Calculations on Bi₂SnZn in Pmmn, no. 59 (+2% uniaxial strain along [001]) with r2SCAN yield a cell volume per atom of 27.6 Å³/atom.
Calculations on C₂H₂Cl₄ in P2₁/c, no. 14 with PBEsol+D3 yield a cell volume per atom of 16.0 Å³/atom. In experiments on it, the volume is 18.25 Å³/atom (150 K, diffraction).
With HSE06, we obtain for Cr₂HgO₄ in I4₁/amd, no. 141 (-3% biaxial strain in the (100) plane, other dimensions held) a theoretical band-gap energy of 2.82 eV.
Calculations on CsTaO3 in Pm-3m with CHGNet 0.3.0 (machine-learned potential) yield a cell volume per atom of 14.2 Å³/atom.
Calculations on ZrHf₄S₆Se₄ in P3m1, no. 156 (at 1 GPa) with r2SCAN yield an orientationally averaged effective hole mass (harmonic average) of 0.336 mₑ.
With HSE06, we obtain for NiW₇ in Im-3m, no. 229 a theoretical band-gap energy of 0.00 eV.
With r²SCAN+SOC, we obtain for TiNbSb in P4/nmm a density of electronic states g(E) within roughly 0.2 eV on either side of the Fermi level of 0.508 states/eV per atom.
With HSE06, we obtain for NiPt₂Fe₃ in P3m1, no. 156 a magnetic moment of 1.88 Bohr magnetons per atom.
With r²SCAN+rVV10, we obtain for ZrHfS₂Se₂ in Cm, no. 8 a GH of 25.07 GPa, a polycrystalline Young's modulus (Hill) of 61.12 GPa and a Poisson's ratio (Hill) of 0.219.
With rVV10, we obtain for CF₃I in Cmce, no. 64 (at 1 GPa) (remark: without LO-TO splitting) a top zone-centre optical mode of 1091 1/cm.
With PBEsol, we obtain for MoFe5 in P-62m a volumetric mass density of 9.625 g cm⁻³, an average nearest-neighbor distance of 2.435 Å, a lattice parameter a of 4.347 Å, a lattice parameter c of 3.955 Å and an average nearest-neighbor distance at the 12-coordinate Fe site of 2.476 Å.
With HISS, we obtain for Cu₃Ni₂Co₂ in Imm2, no. 44 a theoretical band-gap energy of 0.00 eV.
With HSE12s, we obtain for CH₄N₂S in P-42₁m, no. 113 (remark: doubtful) an orientationally averaged effective hole mass (harmonic average) of 2.340 mₑ.
Calculations on Ca₆STeSe₄ in C2/m, no. 12 with r2SCAN (remark: doubtful) yield a CBM effective mass of 0.40 mₑ.
Calculations on Co₂FeZr₂ in Immm, no. 71 with PBEsol yield a density of electronic states g(E) within roughly 0.2 eV on either side of the Fermi level of 1.083 states/eV per atom, a DOS spin polarization near EF of -13.67 % and a largest atomic spin magnetic moment of 2.060 μB.
With LDA+U, we obtain for UKF₆ in R-3, no. 148 (remark: doubtful) a bulk modulus B0 of 26 GPa.
With HSE06@PBE, we obtain for BAlN₂ in Pca2₁, no. 29 (+3% biaxial strain in the (001) plane, other dimensions held) a theoretical direct gap Eg,dir of 5.630 eV.
With PET-MAD-S 1.6 (machine-learned potential), we obtain for Bi₂AuS₃F in P2₁/m, no. 11 a lowest zone-center optical phonon frequency (negative if imaginary) of 22.25 1/cm.
With r2SCAN, we obtain for CrZr₄N₅ in R-3m, no. 166 a density of electronic states g(E) within roughly 0.2 eV on either side of the Fermi level of 0.285 states/eV per atom, a DOS spin polarization near EF of -17.45 % and a largest atomic spin magnetic moment of 2.367 μB.
Calculations on Ti₂HfGeO₈ in Cmmm, no. 65 with MS1 yield a cell volume per atom of 10.8 Å³/atom.
Calculations on Cs₂Se₅ in C2/m, no. 12 with HSE06 yield a CBM effective mass of 0.48 mₑ.
With r2SCAN, we obtain for Sr4Ga6O12S in I-43m (+0.75% biaxial strain in the (001) plane) a theoretical direct gap Eg,dir of 2.993 eV.
With PET-MAD-S 1.6 (machine-learned potential), we obtain for InZn₂La₄ in R-3m, no. 166 a cell volume per atom of 28.8 Å³/atom.
Calculations on Cr₂Sr₃O₈ in R-3m, no. 166 (+1.5% uniaxial strain along [0001]) with HSE06 yield a largest atomic spin magnetic moment of 1.130 μB.